ceria (cerium(IV) oxide)
functional: LAK
V/N: 14 Å^3/atom
lab value: volume 13.19 Å³/atom (295 K, diffraction)

Ca₄BiSe₂I [I4/mmm, #139]
functional: r²SCAN+D4+SOC
V/N: 30 Å^3/atom